Simulation summary

| compound | symmetry | system | theory | average volume per atom [Å^3/atom] | lab value |
|---|---|---|---|---|---|
| CrMn$_2$Ni | Fm-3m | +3.6% biaxial strain in the (001) plane | r²SCAN | 14 | - |
| InGa$_5$N$_5$Sb | P3m1 | - | HSE | 15 | - |
| CaBiF5 | C2/c | - | PET-MAD-S 1.6+D3(BJ) (machine-learned potential) | 13 | - |
| KMgCuS2 | P2/c | - | r²SCAN | 24 | - |
| ZrGeO$_4$ | I4$_1$/a | +0.75% biaxial strain in the (001) plane | HSE | 10 | unstrained ZrGeO4 (I41/a): volume 10.41 Å³/atom (diffraction) |
| ordered PbGe$_{0.5}$Si$_{2.5}$ | P3m1 | - | GGA-PBEsol | 25 | - |
| Sc3CoIn2 | P4/mmm | -1.2% biaxial strain in the (110) plane | GGA-PBEsol | 19 | - |
| BaCu$_2$P$_4$ | Fddd | - | r²SCAN | 21 | - |
| Ir$_2$CuPt | Fm-3m | - | DFT-LDA | 14 | - |
| HfPdNiGa | F-43m | - | vdW-DF2 | 17 | - |
| CuPtF6 | R-3 | +1% uniaxial strain along [0001] | SevenNet-0 (machine-learned potential) | 13 | unstrained CuPtF6 (P-1): volume 12.28 Å³/atom (diffraction) |
| AgTi$_4$ | I4/mmm | - | r²SCAN+rVV10 | 17 | - |
| α-BiFeO$_3$ | - | -1% biaxial strain in the (10-10) plane | GGA-PBEsol | 12 | unstrained BiFeO3 (R3c): volume 12.40 Å³/atom (10 K, diffraction) |
| AlGa3SbAs3 | Pm | - | rMS-RPBEl | 25 | - |
| HfSSe | P3m1 | - | DFT-LDA | 22 | - |
| Ti$_3$Pt$_2$PdGa$_2$Al | Amm2 | - | GGA-PBEsol | 15 | - |